With r2SCAN+rVV10, we obtain for LaRuI (P6_3/mmc, #194) a volume of 31.5 Å³/atom.

Calculations on ThSbN (I4_1/amd, #141) with r2SCAN yield a volume of 23.2 Å³/atom.

With r2SCAN, we obtain for Y6Ni9Zn14 (Fm-3m, #225) a volume of 15.5 Å³/atom.

With PBE, we obtain for TmIr4B4 (P4_2/nmc, #137) a volume of 12.0 Å³/atom.

Calculations on Co2AlSi2 (P-3m1, #164) (treated as non-magnetic) with r2SCAN yield a volume of 12.1 Å³/atom.

With HSE06, we obtain for Lu7Sc5O18 (P2_1/c, #14) a volume of 12.2 Å³/atom.

With r2SCAN, we obtain for Li3SiB2C2 (P3m1) a volume of 9.2 Å³/atom.

As measured, TlGaTe2 (I4/mcm) has a volume of 30.48 Å³/atom (diffraction). Calculations on TlGaTe2 (I4/mcm) with r2SCAN+rVV10 yield a volume of 30.6 Å³/atom.

Calculations on Fe2CrBr6 (P21/c) with r2SCAN+U+rVV10 yield a volume of 25.6 Å³/atom.

As measured, Li2HfF6 (P-31m) has a volume of 11.06 Å³/atom (293 K, diffraction). Calculations on lithium hexafluorohafnate (P-31m, #162) with HSE06 yield a volume of 11.1 Å³/atom.

As measured, GaNbO4 (C2) has a volume of 12.59 Å³/atom (diffraction). Calculations on gallium niobate (Cm, #8) with r2SCAN+U yield a volume of 12.7 Å³/atom.

Calculations on Rh5Sn3 (P6_3/mcm, #193) with r2SCAN yield a volume of 17.5 Å³/atom.

Calculations on MoGaB (Cmcm, #63) with r2SCAN yield a volume of 11.6 Å³/atom.

With r2SCAN, we obtain for Fe6ZnGa (P-6m2, #187) a volume of 12.2 Å³/atom.

In the lab, BiSI (Pnma) shows a volume of 29.62 Å³/atom (diffraction). Calculations on demicheleite-(I) (BiSI) (Pnma) with r2SCAN+rVV10 yield a volume of 30.9 Å³/atom.

Calculations on LaW2Si2C (P4/mmm, #123) with r2SCAN yield a volume of 16.4 Å³/atom.

Calculations on Na5AuSb2 (P6_3/mmc, #194) with r2SCAN yield a volume of 29.1 Å³/atom.

Calculations on YBeC2 (Pbam) with r2SCAN yield a volume of 10.8 Å³/atom.

With r2SCAN+U, we obtain for LiBe2CrO4 (R-3m, #166) a volume of 7.8 Å³/atom.

In the lab, LuCuSi (P63/mmc) shows a volume of 17.33 Å³/atom (diffraction). With r2SCAN, we obtain for LuCuSi (P-6m2, #187) a volume of 17.3 Å³/atom.

With r2SCAN+rVV10, we obtain for PbAu2O2 (C2/c, #15) a volume of 17.5 Å³/atom.

Calculations on TlLaBr6 (R3, #146) with r2SCAN yield a volume of 37.9 Å³/atom.

Calculations on TiCrSi (P-62m) with r2SCAN yield a volume of 13.8 Å³/atom.

Calculations on WBO3 (R-3c, #167) with r2SCAN yield a volume of 10.0 Å³/atom.

In the lab, CsAu (Pm-3m) shows a volume of 38.71 Å³/atom (diffraction). With r2SCAN, we obtain for cesium auride (P6_3/mmc, #194) a volume of 47.8 Å³/atom.

With HSE06, we obtain for elpasolite Cs2KInF6 a volume of 20.4 Å³/atom.

Calculations on Ca2C3 (Pnnm, #58) with r2SCAN yield a volume of 17.0 Å³/atom.

With r2SCAN, we obtain for GdZnSi (I-4m2, #119) a volume of 20.0 Å³/atom.

With r2SCAN, we obtain for Si2O3F2 (I2_13, #199) a volume of 22.4 Å³/atom.

With PBE, we obtain for AgPbF6 (P-1, #2) a volume of 17.8 Å³/atom.

With PBE, we obtain for CeScSbH (I4/mmm, #139) a volume of 20.9 Å³/atom.

Measurements on CaCO3 (Ama2) find a volume of 12.51 Å³/atom (293 K, diffraction). Calculations on vaterite calcium carbonate (Ama2 model) with PBE0 yield a volume of 12.5 Å³/atom.